Computed values

r2SCAN+rVV10 run on sodium bromate (NaBrO3) (P213) finished: atomization energy per atom = 2.89 eV per atom
SCAN run on rock-salt lead telluride (Fm-3m) finished: shear modulus (isotropic average) = 26.4 GPa, isotropic Young's modulus = 65.5 GPa, polycrystalline Poisson's ratio ν = 0.240, c11 = 114 GPa, c12 = 5.8 GPa, c13 = 5.8 GPa [experiment: shear modulus = 22 GPa (cubic, polycrystal, 293 K), Young's modulus = 54.1 GPa (rock salt, ultrasonic sound velocity), Poisson's ratio = 0.26, C11 = 107.2 GPa (single crystal, 298 K, adiabatic), C12 = 8 GPa (cubic)]
PBE+D3 run on halite (sodium chloride) finished: enthalpy of formation = -1.98 eV per atom [experiment: formation enthalpy = -411 kJ/mol (298 K, bomb calorimetry)]
r2SCAN0 run on brown phase BaNd2CuO5 finished: lattice parameter along the a axis = 6.690 Å, c lattice constant = 5.802 Å [experiment: a = 6.695, c = 5.819 Å (diffraction)]
BLYP run on sodium metasilicate (Na2SiO3) (Cmc21) finished: lattice parameter along the a axis = 10.657 Å, lattice parameter b = 6.181 Å, c lattice constant = 4.914 Å [experiment: a = 10.43, b = 6.02, c = 4.81 Å (diffraction, on the paper's own axes)]
r2SCAN+D3 run on RbY(TeO3)2 (Pnma) finished: calculated E_gap = 3.38 eV
PBE+D3 run on GaF3 (R-3c) finished: V/N = 12.0 Å^3/atom [experiment: volume = 11.77 Å³/atom (293 K, diffraction)]
vdW-DF-cx run on marcasite-type FeSe2 (Pnnm) finished: lattice parameter along the a axis = 4.759 Å, lattice parameter b = 5.727 Å, c lattice constant = 3.558 Å [experiment: a = 4.801, b = 5.787, c = 3.586 Å (single crystal, on the paper's own axes)]
HSE06+D3 run on AuCu3-type YPd3 finished: enthalpy of formation = -1.07 eV per atom [experiment: formation enthalpy = -316 kJ/mol (give or take 0.067, by direct synthesis calorimetry)]
DFT (PBE) run on monteponite (cadmium oxide) finished: TO phonon frequency at Γ = 228 cm^-1 [experiment: zone-centre TO phonon = 32.5 meV, or 262 cm⁻¹]
PBE+U run on magnetite (iron(II,III) oxide) (Fd-3m) finished: V/N = 11.1 Å^3/atom [experiment: volume = 10.56 Å³/atom (diffraction)]
B3LYP run on Ba2ZnSi2O7 (C2/c) finished: calculated minimum direct band gap = 6.24 eV
revPBE+D3 run on rock-salt ytterbium monosulfide (Fm-3m) finished: TO phonon frequency at Γ = 247 cm^-1 [experiment: zone-centre TO phonon = 195 cm⁻¹ (300 K)]
HSE06 hybrid DFT run on zinc-blende gallium phosphide finished: static εr = 11.0 [experiment: static permittivity = 11.1 (zincblende, 300 K)]
G₀W₀@r2SCAN run on orthorhombic SiSe2 (Ibam), on the r2SCAN+rVV10 structure finished: calculated E_gap = 3.49 eV [experiment: SiSe2 (phase not stated): band gap = 2.4 eV]
B3LYP run on chalcopyrite silver aluminum sulfide (I-42d) finished: calculated minimum direct band gap = 3.41 eV [experiment: band gap = 3.13 eV (single crystal, room-temperature gap)]
revPBE run on lithium trivanadate (LiV3O8) (P21/m) (remark: the highest of several in any direction) finished: longitudinal-optical (LO) phonon frequency at the Brillouin zone center = 1023 cm^-1
r2SCAN meta-GGA run on weissbergite (TlSbS2) (P-1) finished: calculated minimum direct band gap = 1.73 eV [experiment: smallest direct gap = 1.69 eV (300 K, reflectivity)]
DFT (PBEsol) run on Tl2CeP2S7 (P21/c) finished: enthalpy of formation = -0.73 eV per atom
rVV10 run on HgSO4 (Pmn21) finished: V/N = 13.2 Å^3/atom [experiment: volume = 12.59 Å³/atom (diffraction)]
RPBE run on PbFeO(BO3) (Pnma) finished: c33 = 75.1 GPa, c44 = 46.2 GPa, c66 = 31.9 GPa
r2SCAN meta-GGA run on monoclinic chromium(II) sulfide finished: spin moment of chromium = 3.32 μB [experiment: ordered moment = 3.4 μB (for Cr, 77 K)]
r2SCAN meta-GGA run on antiferroelectric potassium cyanide finished: V/N = 22.6 Å^3/atom
mBJ run on rock-salt sodium bromide, on the r2SCAN+rVV10 structure finished: calculated minimum direct band gap = 7.01 eV [experiment: band gap = 7.5 eV (rock-salt, approximate)]
HSE06 hybrid DFT run on Sn2P2Se6 (P21/c) finished: enthalpy of formation = -0.28 eV per atom
rVV10 run on ytterbium telluride (YbTe) (Fm-3m) finished: calculated E_gap = 0.00 eV [experiment: band gap = 1.8 eV (rock salt)]
r2SCAN0 run on Tl4Ta2S11 (P-1), on the r2SCAN+rVV10 structure finished: calculated E_gap = 2.98 eV
rVV10 run on sodium indate (NaInO2) (R-3m) finished: V/N = 12.9 Å^3/atom
AM05 run on Sr2SnSe5 (P21212) finished: enthalpy of formation = -1.18 eV per atom
r2SCAN+D3 run on neodymium aluminate (NdAlO3) (R-3c) finished: V/N = 10.5 Å^3/atom [experiment: volume = 10.69 Å³/atom (diffraction)]
MS2 run on Na2IrO3 (C2/m) (remark: the same as without the splitting, since it is a metal in MS2) finished: NAC-corrected ω_max at Γ = 571 cm^-1
AM05 run on gamma'-molybdenum monocarbide finished: lattice parameter along the a axis = 2.978 Å, c lattice constant = 10.620 Å [experiment: a = 2.932, c = 10.97 Å (γ', TiAs type, 298 K)]